Calculated properties

We ran DFT-LDA on PtAgCuAl [Pmmm] (uniaxially strained by +0.5% along [010]) and found that its density of electronic states g(E) within roughly 0.2 eV on either side of the Fermi level is 0.367 states/eV per atom and its average electron speed at the Fermi level is 7.225 10⁵ m/s.

We ran TPSS on Li$_5$MoNAs$_2$ [P4/mmm] and found that its density of electronic states g(E) within roughly 0.2 eV on either side of the Fermi level is 0.396 states/eV per atom.

When PbSi4CGe4 [Imm2] is calculated with vdW-DF-C09, the density of electronic states g(E) within roughly 0.2 eV on either side of the Fermi level is 0.137 states/eV per atom.

When HfPtSe4 [P-3m1] is calculated with GGA-PBE, the density of electronic states g(E) within roughly 0.2 eV on either side of the Fermi level is 0.095 states/eV per atom.

When NbCo2Al [P4/mmm] is calculated with r²SCAN, the density of electronic states g(E) within roughly 0.2 eV on either side of the Fermi level is 0.672 states/eV per atom and the average electron speed at the Fermi level is 4.229 10⁵ m/s.

We ran GGA-PBE on MnSnBi [Fmmm] (-2.25% biaxial strain parallel to (010)) and found that its density of electronic states g(E) within roughly 0.2 eV on either side of the Fermi level is 0.594 states/eV per atom, its spin polarization around the Fermi energy is -13.56 %, its maximum local spin moment is 3.122 μ_B, its energy relative to the unstrained structure is 8.423 meV atom⁻¹ and its mean in-plane normal stress in the tension-positive convention is -2.567 GPa.

We ran r²SCAN on D023 HfAl3 [I4/mmm] and found that its density of electronic states g(E) within roughly 0.2 eV on either side of the Fermi level is 0.272 states/eV per atom and its melting point is 1790 K. Experimentally, it has a melting point of 1863 K (assessed phase diagram).

We ran GGA-PBEsol on CaTaTe$_3$ [P6$_3$/mmc] and found that its density of electronic states g(E) within roughly 0.2 eV on either side of the Fermi level is 0.503 states/eV per atom.